Computed values

Q: What does r²SCAN give for Zr7NbO16 [P1] (remark: the magnetic order is undecided)?
A: The highest magnetic moment on any atom is 0.45 Bohr magnetons, the μ0M is 0.04 T and the energy change from FM to the most stable non-FM ordering is 1 meV per magnetic atom.

Task: estimate the HSE result for PtAl15W8O48 [C2] (remark: the magnetic order is undecided).
Answer: highest magnetic moment on any atom 0.40 Bohr magnetons and μ0M 0.02 T

Task: estimate the r²SCANh result for delafossite AgFeO2 [R-3m].
Answer: highest magnetic moment on any atom 4.00 Bohr magnetons, μ0M 0.00 T and energy change from FM to the most stable non-FM ordering -2 meV per magnetic atom

Task: estimate the r²SCAN result for Nb2Cr4Si5 [Ibam].
Answer: highest magnetic moment on any atom 1.73 Bohr magnetons, μ0M 0.00 T, magnitude of the spin polarization at the Fermi level 0.00 % and energy change from FM to the most stable non-FM ordering -4 meV per magnetic atom

Task: estimate the r²SCAN result for EuIrIn2 [Cmcm].
Answer: highest magnetic moment on any atom 6.73 Bohr magnetons, μ0M 0.87 T, magnitude of the spin polarization at the Fermi level 42 % and energy change from FM to the most stable non-FM ordering 5 meV per magnetic atom

Task: estimate the r²SCAN result for Y2Ir2O7 [Fd-3m] (remark: the magnetic order is undecided).
Answer: highest magnetic moment on any atom 0.50 Bohr magnetons, μ0M 0.18 T, magnitude of the spin polarization at the Fermi level 90 % and energy change from FM to the most stable non-FM ordering -2 meV per magnetic atom

Task: estimate the r²SCAN result for GdIr2Ga2 [P4/nmm] (remark: the magnetic order is undecided).
Answer: highest magnetic moment on any atom 7.08 Bohr magnetons, μ0M 0.00 T, magnitude of the spin polarization at the Fermi level 0.00 % and energy change from FM to the most stable non-FM ordering -1 meV per magnetic atom

Q: What does r²SCAN+U give for FeWO4 (iron tungstate) [P-1]?
A: The highest magnetic moment on any atom is 3.42 Bohr magnetons, the μ0M is 0.00 T and the energy change from FM to the most stable non-FM ordering is -6 meV per magnetic atom.
In experiments on FeWO4 (P2/c), the ordered moment is 4.75 μB (for Fe, at 30 K, by neutron diffraction, on a powder).